DFT results

We ran r²SCAN+D3(BJ) on an isolated sheet of Hf4Se10Ti [C2/m, #12] (1-layer slab) and found that its ionization energy is 5.8 eV.
When Mo3N4Ta [P-6m2, #187] is calculated with PBEsol, the lattice constant a is 2.858 Å and the lattice constant c is 11.35 Å.
When the (11-20) surface plane of rhombohedral GaLaO3 [R-3c, #167] (5.6 Å thick film) is calculated with PBE, the computed band gap is 2.9 eV. Experimentally, bulk GaLaO3 (orthorhombic perovskite, Pnma) has a band gap of 4.4 eV.
We ran PBE+D3 on the (11-20) surface plane of Cl2CuLi [P3m1, #156] (7.8 Å thick film) (remark: doubtful: it includes the strain energy of another functional's geometry) and found that its surface energy is 0.3 J/m².
We ran PBE on the (001) surface plane of B1 NZr (13.8 Å thick film) and found that its work function is 2.4 eV. Experimentally, NZr (Fm-3m) has a work function of 3.9 eV.
We ran r²SCAN+D3(BJ)-ATM on C6MoSi2Ti3 [C2, #5] and found that its computed band gap is 0.0 eV.
When an isolated sheet of SeTeZr [R3m, #160] (thickness of 2 layers) is calculated with PBE+D3(BJ), the mean distance to the nearest neighbour is 2.769 Å, the height between the outermost atoms is 10.24 Å and the mean spacing of the layers is 6.687 Å.
When O_N (site 7 of 8) in GeN8Si5 [Pm, #6] (sublattice concentration 1/16) is calculated with PBEsol, the substitution energy is 0.9 eV.
We ran PBEsol on InN3Sc2 [Immm, #71] and found that its formation energy is -1.3 eV per atom.
When Co2Hf3Si3 [Cmcm, #63] is calculated with r²SCAN+rVV10, the volume is 15 Å³ per atom.
We ran PET-MAD-S 1.6+D3(BJ) (machine-learned potential) on BiSSbTe2 [R3m, #160] and found that its volume is 31 Å³ per atom.
We ran PBEsol on neutral Ga_In in GaInSe2 [P4/mmm, #123] (pure-element reservoirs, 32-atom supercell) and found that its formation energy is 0.1 eV.
We ran LDA on neutral Nb_Ga in Ga3Hf3Nb2 [P63/mcm, #193] (pure-element reservoirs, 32-atom supercell) and found that its formation energy is 2.0 eV.
We ran HSE06@PBE on AlAs2Ga2Sb [I-4m2, #119] and found that its computed band gap is 0.8 eV.
When neutral V_Ga in GaIn3N4 [P3m1, #156] (pure-element reservoirs, 32-atom supercell) is calculated with PBE, the formation energy is 6.0 eV.
When Ga4MgO8Zn [F-43m, #216] is calculated with PBE, the elastic Debye temperature is 562.3 K and the hole mass (harmonic mean over directions) is 2.765 m_e.
When F substituting for O (site 4 of 4) in HfWO4 [Pc] (1 in 16) is calculated with PBE, the density of states within about 0.4 eV of the Fermi level is 0.365 states/eV per atom.
When Sn_Si in Co3NiSi8 [Pm-3m, #221] (sublattice concentration 1/16) is calculated with LDA, the substitution energy is 1.6 eV.
When the (001) surface plane of wolframite-type O4ScTa (7.7 Å thick film) is calculated with PBEsol, the ionization energy is 6.5 eV.
We ran PBEsol on neutral Ge_i in Ge2PbSi [P-4m2, #115] (32-atom supercell) (remark: doubtful: the cells may differ in a second way, such as a distortion that only some of them made, so their differences needn't come from the stated change) and found that its largest shift of a host atom is 0.846 Å.
We ran PET-OMAD-S (machine-learned potential) on neutral V_In in InP [I-4m2, #119] ((001) biaxial strain ε = +2%, 32-atom cell, In-rich limit) and found that its formation energy is 4.4 eV.
When an isolated sheet of 1T-HfS2 [P-3m1, #164] (1-layer slab) is calculated with optB86b-vdW, the cleavage energy is 0.4 J/m².
When O4SiSn [P2, #3] is calculated with r2SCAN, the mean distance from Si to its 4 nearest neighbours is 1.622 Å.
When the (001) surface plane of HfO4Zr [P21/m, #11] (14.3 Å thick film) is calculated with PBEsol (remark: doubtful: the cells may differ in a second way, such as a distortion that only some of them made, so their differences needn't come from the stated change), the mean distance to the nearest neighbour is 2.030 Å, the distance between the film's outermost nuclei is 13.08 Å and the shortest distance between two atoms is 1.982 Å.
When Mn substituting for Ag (site 2 of 3) in NaAgCl2 [P3m1] (1 in 9) is calculated with PBEsol, the substitution energy is 0.4 eV.
We ran HSE06@PBE on the (110) surface plane of Al2AsP [Pmn21, #31] (13.6 Å thick film) and found that its ionization energy is 5.9 eV.
When an isolated sheet of Hf2S3Se3Ti [Cm, #8] (thickness of 2 layers) is calculated with r²SCAN+D3(BJ), the mean distance to the nearest neighbour is 2.524 Å, the height between the outermost atoms is 9.111 Å and the mean spacing of the layers is 6.026 Å.
We ran PBE on CdCsSe3Y [Cmcm, #63] and found that its computed widest gap near the Fermi level is 2.087 eV and its computed gap between filled and empty levels is 2.087 eV. Experiment gives it an optical gap of 2.54 eV (for light along the 11.1 Å axis, at an unstated temperature, by optical absorption, on a single crystal).
We ran PBEsol on Lu_Y in B6Mg2Y [P2/m, #10] (sublattice concentration 1/4) (remark: doubtful) and found that its substitution energy is -0.4 eV.
We ran PBE on the (311) surface plane of α-CaF2 (9.7 Å thick film) and found that its ionization energy is 7.3 eV. In the lab, CaF2 (Fm-3m) shows an ionisation energy of 11.96 eV (printed as work function, counted from valence band top).
We ran PBE on neutral H_i in LaO3Y [P1, #1] (30-atom supercell) and found that its net spin moment of the cell is 1 μB and its largest spin moment on one atom is 0.077 μB.
We ran PBE+D3 on AlAs2Ga2P [I-4m2, #119] and found that its computed smallest direct gap is 1.393 eV.